DFT results

Compound & Symmetry & System & Method & Volume [Å³/atom] & measured \\
\hline
Ca3OZn & Pm-3m & - & r2SCAN meta-GGA & 22.2 & - \\
Pd7In & I4/mmm & +2% uniaxial strain along [100] & PET-MAD-S 1.6 (machine-learned potential) & 15.5 & - \\
VMoSi4C6 & P3m1 & - & PET-OMat-S (machine-learned potential) & 11.1 & - \\
As4MgSn2Zn & I-4 & -1% equibiaxial strain in (100) & LC-ωPBE & 24.9 & - \\
2H-WSe2 & P63/mmc & -3% uniaxial strain along [11-20] & PET-OMAD-S+D3(BJ) (machine-learned potential) & 18.5 & unstrained WSe2 (P63/mmc): volume 20.15 Å³/atom (diffraction) \\
Al2InN2P & Cm & - & DFT (PBEsol) & 15.2 & - \\
CrHfN3Nb & Imm2 & - & DFT (PBEsol) & 10.2 & - \\
CGeSi3Sn5 & Cm & - & DFT-LDA & 23.6 & - \\
InGe2NbO8 & I-4m2 & - & DFT-LDA & 11.4 & - \\
AuO2Rh & P63/mmc & - & PET-MAD-S 1.6 (machine-learned potential) & 12.7 & - \\
Ba2LaO3F & P4/nmm & - & r2SCAN meta-GGA & 20.7 & - \\
Mg5Pd3Zn3Zr & Imm2 & - & HSE06 hybrid DFT & 17.2 & - \\
Al3Co4Ti & Im-3m & - & HISS & 11.3 & - \\
B3 MgTe & - & - & vdW-DF & 35.6 & MgTe (P63mc): volume 33.00 Å³/atom (diffraction) \\
Al2LaSi2 & P-3m1 & +2% equibiaxial strain in (0001) & r2SCAN+rVV10 & 22.1 & - \\
BeCdSe2 & I-42d & - & DFT (PBEsol) & 21.7 & - \\
AgCuZr & P-6m2 & - & EAM (force field) & 17.4 & - \\
spinel MgO4Ti2 & - & +1% equibiaxial strain in (110) & r2SCAN meta-GGA & 10.9 & - \\
Ca2O7Ta2 & Fd-3m & -3% strain applied along the [111] axis & B3LYP+SOC & 13.0 & unstrained Ca2O7Ta2 (Fd-3m): volume 12.67 Å³/atom (diffraction) \\
ordered AlP0.25As0.75 & Pmm2 & -4.5% strain applied along the [001] axis & r2SCAN meta-GGA & 21.9 & - \\
AsCdNTh & R-3m & +0.75% strain applied along the [11-20] axis & HSE06 hybrid DFT & 20.9 & - \\
AgHSZn & R-3m & - & MS0 & 15.5 & - \\
rutile MoO2 & - & - & SCAN+rVV10 & 11.4 & volume 11.02 Å³/atom (diffraction) \\
TiAl3-type Ga3Nb & - & +1.6% strain applied along the [001] axis & r2SCAN meta-GGA & 15.8 & unstrained Ga3Nb (I4/mmm): volume 15.69 Å³/atom (diffraction) \\